Simulation summary

HSE06+D3 predicts that C₆H₃Cl₃ in C2/c has a calculated bandgap of 4.86 eV. DFT (PBEsol) predicts that YGaCO in R-3m has a calculated bandgap of 0.88 eV. HSE06 hybrid DFT predicts that CoPtGeSi in Pmc2₁ ([001]–[100] shear strain: +1.8%) has a calculated bandgap of 0.00 eV. r2SCAN meta-GGA predicts that NiAs-type PtSn in P63/mmc (+2.25% biaxial strain in the (11-20) plane) has a calculated bandgap of 0.00 eV. In experiments on unstrained PtSn (B8_1, P63/mmc), the band gap is 0 eV (a metal, no gap). BLYP predicts that the lutetium zinc silicide Lu₂ZnSi₂ in Immm has a calculated bandgap of 0.00 eV. DD-RSH-CAM gives HCl in I4mm (at 1.5 GPa) a calculated bandgap of 8.75 eV. HLE17 gives Ti2PSe2 in R-3m a calculated bandgap of 0.00 eV. DFT-LDA gives the lithium iodide LiI in P6₃/mmc a calculated bandgap of 4.13 eV. In the lab, LiI (Fm-3m) shows a band gap of 6.0 eV. HSE06 hybrid DFT gives the silver cobalt aluminum telluride AgCo₂AlTe₄ in I-42m (remark: not the ground state; doubtful: it relaxed to a cell whose proportions differ from the given one's by over 8%) a calculated bandgap of 0.00 eV. HSE06 hybrid DFT gives LiCN in Pnma ([001]–[010] shear strain: +1.2%) a calculated bandgap of 7.40 eV. DFT-LDA gives N in P2₁ (at 1 GPa) a calculated bandgap of 6.01 eV. When N2 (Pa-3) is measured, the optical gap is 8.5 eV (film, 6 K, VUV absorption). r2SCANh gives CF-type CaAl₂O₄ a calculated bandgap of 6.43 eV. HSE06 hybrid DFT predicts that MgSiO₃ post-perovskite (at 1.5 GPa) has a calculated bandgap of 7.19 eV. When MgSiO3 (enstatite, Pbca) at ambient pressure is measured, the band gap is 8.8 eV (300 K, normal-incidence specular reflectance). HSE06 hybrid DFT gives PbZn₅Se₂Te₄ in P3m1 (constrained to the HgZn₅Se₂Te₄ lattice) a calculated bandgap of 1.34 eV. HSE03 predicts that CoSnAl2 in Cmcm (on the lattice of CoGaAl2) has a calculated bandgap of 0.00 eV. SCAN+rVV10 predicts that intermetallic K₂Cu in P6/mmm has a calculated bandgap of 0.00 eV. AM05 predicts that the calcium bismuth oxide Ca₇Bi₃O₂ in I4/mmm has a calculated bandgap of 0.00 eV. HSE06 hybrid DFT gives MnCo2Pd9 in P4/mmm (on the lattice of MnCo2Ni9) a calculated bandgap of 0.00 eV. HSE06 hybrid DFT predicts that intermetallic Ni₄AgAl₅ in P4/mmm has a calculated bandgap of 0.00 eV. r2SCAN meta-GGA gives intermetallic Au₂CuSn in Fm-3m (at 4 GPa) a calculated bandgap of 0.00 eV. GLLB-SC predicts that Ga₈Te₃Se₅ in P3m1 has a calculated bandgap of 1.03 eV. M11 predicts that the barium calcium cadmium antimonide BaCaCdSb₂ in Cmc2₁ (uniaxial [100] strain of +3%) has a calculated bandgap of 5.01 eV. HSE06 hybrid DFT predicts that K₂SnCl₄I₂ in I4/mmm (constrained to the Rb₂SnCl₄I₂ lattice) has a calculated bandgap of 2.39 eV. DD-PBE0 predicts that the barium carbide Ba₂C₃ in Pnnm has a calculated bandgap of 1.45 eV. HSE06 hybrid DFT predicts that the rubidium silver gold sulfide RbAg₂AuS₂ in C2/c has a calculated bandgap of 2.58 eV. HSE06 hybrid DFT gives the barium lanthanum iron sulfide BaLa₂FeS₅ in I4/mcm (ferromagnetic (101) sheets with alternating magnetization) a calculated bandgap of 2.27 eV. LDA (VWN) gives intermetallic Ta₂Mn in I4/mmm a calculated bandgap of 0.00 eV. HSE06@PBE predicts that the aluminum tantalum niobium oxide Al₂TaNbO₈ in Cm has a calculated bandgap of 5.65 eV. MS2 gives the strontium hafnium selenide SrHfSe₃ in I4/mcm a calculated bandgap of 0.94 eV. HSE06 hybrid DFT gives Pd2Al3 in P63/mmc a calculated bandgap of 0.00 eV. DD-r2SCANH gives 4H-SnS₂ (uniaxial [11-20] strain of -1%) a calculated bandgap of 2.48 eV. When unstrained SnS2 (4-layer polytype, P63mc) is measured, the band gap is 2.22 eV (optical absorption). HSE06 hybrid DFT gives Ta3Zn in Pm-3n (on the lattice of Ta3Au) a calculated bandgap of 0.00 eV.